DFT results

## orthorhombic YSc3AlN5 (space group Imm2, no. 44)
HSE06 results
calculated widest gap near the Fermi level: 1.266 eV
calculated gap between filled and empty levels: 1.266 eV

## KLi2PS4 (space group I-42m), neutral Li-on-P antisite, 32-atom cell
HSE06@PBE results
calculated widest gap near the Fermi level: 3.073 eV
calculated gap between filled and empty levels: 3.073 eV

## aluminum arsenide, Zn substitutional on Al, 12.5% Zn
LAK results
calculated widest gap near the Fermi level: 2.035 eV
calculated gap between filled and empty levels: 0.000 eV
experiment: undoped AlAs (cubic, F-43m): band gap 2.16 eV (indirect)

## Hg6Si2O7, Zn substitutional on Hg (site 2 of 2) in a sheet, 16.7% Zn
PBEsol results
calculated widest gap near the Fermi level: 1.997 eV
calculated gap between filled and empty levels: 1.997 eV

## tetragonal Mg3SSe2 (space group I-4m2, no. 119)
HSE06@PBE results
calculated widest gap near the Fermi level: 3.737 eV
calculated gap between filled and empty levels: 3.737 eV

## B6P (space group R-3m), C substituting for B (next to 5 B and 1 P), 1 in 24
PBE results
calculated widest gap near the Fermi level: 2.301 eV
calculated gap between filled and empty levels: 0.000 eV
experiment: undoped B6P (R-3m): band gap 3.3 eV (300 K, indirect)

## gallium nitride, Se substitutional on N, 1 in 18
PBEsol results
calculated widest gap near the Fermi level: 1.506 eV
calculated gap between filled and empty levels: 0.000 eV
experiment: undoped GaN (wurtzite, P63mc): band gap 3.45 eV (298 K)

## rhombohedral ordered AlP0.5As0.5 (space group R3m, no. 160), Sn substitutional on Al (next to 3 As and 1 P), 1 in 14
PBE results
calculated widest gap near the Fermi level: 1.337 eV
calculated gap between filled and empty levels: 0.000 eV

## LaZnSbO (space group P4/nmm), neutral Zn vacancy, 32-atom cell
PBE+D3(BJ) results
calculated widest gap near the Fermi level: 0.237 eV
calculated gap between filled and empty levels: 0.000 eV

## orthorhombic ordered Mg0.5Zn0.5O (space group Pmn2_1, no. 31)
LDA results
calculated widest gap near the Fermi level: 1.732 eV
calculated gap between filled and empty levels: 1.732 eV
experiment: Mg0.5Zn0.5O (alloy, P63mc): band gap 4.5 eV (film)

## In4PAs2Sb (space group Pm)
PBE0 results
calculated widest gap near the Fermi level: 0.482 eV
calculated gap between filled and empty levels: 0.482 eV

## monoclinic BST50 (space group Pm, no. 6), vanadium substitutional on Ti (site 2 of 2), 25% V
revPBE results
remark: doubtful: the moment doesn't fit the electron count, so bands are partly filled on this k-mesh
calculated widest gap near the Fermi level: 1.010 eV
calculated gap between filled and empty levels: 0.000 eV
experiment: Ba0.5Sr0.5TiO3 (alloy, Pm-3m): optical gap 3.2 eV (film, spin-coated at 8000 rpm on Si(100), annealed 850 C, reflectance Tauc plot)

## SnSi2Ge3 (space group Cm)
HSE06@PBE results
calculated widest gap near the Fermi level: 0.774 eV
calculated gap between filled and empty levels: 0.774 eV

## M'-YTaO4 (space group P2/c), N substituting for O (4-fold site), 1 in 16
r2SCAN results
calculated widest gap near the Fermi level: 2.533 eV
calculated gap between filled and empty levels: 1.348 eV
experiment: undoped YTaO4 (P2/c): band gap 5.1 eV (powder, absorption edge and luminescence excitation)

## trigonal Na3Cl2I (space group P-3m1, no. 164), neutral Na vacancy (next to 3 Cl and 3 I), 24-atom cell
PBE results
remark: doubtful: the moment doesn't fit the electron count, so bands are partly filled on this k-mesh
calculated widest gap near the Fermi level: 3.309 eV
calculated gap between filled and empty levels: 0.000 eV

## rhombohedral ordered Ga0.5Al1.5O3 (space group R3, no. 146)
WC results
calculated widest gap near the Fermi level: 4.748 eV
calculated gap between filled and empty levels: 4.748 eV
experiment: Ga0.5Al1.5O3 (alloy, R-3c): band gap 7.88 eV (film, XPS energy-loss onset)

## trigonal GaAlB4N6 (space group P3m1, no. 156), neutral Al-on-Ga antisite defect, 48-atom cell
HSE06@PBE results
calculated widest gap near the Fermi level: 4.702 eV
calculated gap between filled and empty levels: 4.702 eV

## GeSi5N8 (space group Pm)
r2SCAN results
calculated widest gap near the Fermi level: 4.629 eV
calculated gap between filled and empty levels: 4.629 eV

## Ag2InAlSe4 (space group I-4), Ga substituting for Al, 1 in 4
HSE06@PBE results
calculated widest gap near the Fermi level: 1.341 eV
calculated gap between filled and empty levels: 1.341 eV

## monoclinic ordered Sn0.2Ge0.8Te (space group Cm, no. 8), neutral Sn-on-Ge antisite defect (site 2 of 4), 30-atom cell
PBE0@PBE results
calculated widest gap near the Fermi level: 0.941 eV
calculated gap between filled and empty levels: 0.941 eV

## monoclinic Mg4ZrTiO8 (space group C2/m, no. 12)
LDA results
calculated widest gap near the Fermi level: 2.909 eV
calculated gap between filled and empty levels: 2.909 eV

## monoclinic HgZnSeSO8 (space group Pm, no. 6)
HSE06@PBE results
calculated widest gap near the Fermi level: 3.581 eV
calculated gap between filled and empty levels: 3.581 eV

## InAlN2 (space group Cm), Cd substituting for Al (site 3 of 3), 16.7% Cd
PBE results
remark: doubtful: the moment doesn't fit the electron count, so bands are partly filled on this k-mesh
calculated widest gap near the Fermi level: 0.605 eV
calculated gap between filled and empty levels: 0.000 eV
experiment: Al0.5In0.5N (alloy, wurtzite, P63mc): optical gap 2.56 eV (film, sputtered on sapphire, degenerate n-type 10^20-10^21 cm-3, Burstein-Moss shifted)

## α-lead fluoride (space group Pnma, no. 62)
r2SCAN results
calculated widest gap near the Fermi level: 4.776 eV
calculated gap between filled and empty levels: 4.776 eV
experiment: PbF2 (Fm-3m): band gap 5.84 eV (298 K, reflectance)

## ordered Hf0.4Zr0.6S2, nanosheet
LDA results
calculated widest gap near the Fermi level: 1.116 eV
calculated gap between filled and empty levels: 1.116 eV

## ordered GeS0.5Se0.5, nanosheet
HSE06@PBE results
calculated widest gap near the Fermi level: 1.443 eV
calculated gap between filled and empty levels: 1.443 eV

## trigonal Li3Cl2Br (space group P3m1, no. 156)
r2SCAN results
calculated widest gap near the Fermi level: 5.649 eV
calculated gap between filled and empty levels: 5.649 eV

## trigonal ordered Ga0.5Al0.5N (space group P3m1, no. 156), neutral Al-on-Ga antisite defect (site 1 of 3), 48-atom cell
PBE results
calculated widest gap near the Fermi level: 2.678 eV
calculated gap between filled and empty levels: 2.678 eV

## wurtzite zinc telluride (space group P6_3mc, no. 186)
PBE+D3 results
calculated widest gap near the Fermi level: 1.319 eV
calculated gap between filled and empty levels: 1.319 eV
experiment: ZnTe (P63mc): band gap 2.3 eV (nanostructure, micro-photoluminescence of single nanowires at room temperature)

## monoclinic Al2PCl2Br (space group P2/m, no. 10), Zr substitutional on Al (next to 2 Br, 1 Cl and 1 P), 1 in 8
HSE06@PBE results
calculated widest gap near the Fermi level: 1.334 eV
calculated gap between filled and empty levels: 1.086 eV
net spin moment of the cell: 1 μB
largest spin moment on one atom: 0.504 μB

## tetragonal RbLiSe (space group P4/nmm, no. 129), Pt substitutional on Li, 1 in 8
r2SCAN results
calculated widest gap near the Fermi level: 0.793 eV
calculated gap between filled and empty levels: 0.296 eV

## t-zirconia, Nb substitutional on Zr, 1 in 8
HSE03 results
calculated widest gap near the Fermi level: 3.307 eV
calculated gap between filled and empty levels: 1.195 eV
net spin moment of the cell: 1 μB
largest spin moment on one atom: 0.846 μB
experiment: undoped ZrO2 (tetragonal, P42/nmc): band gap 5.8 eV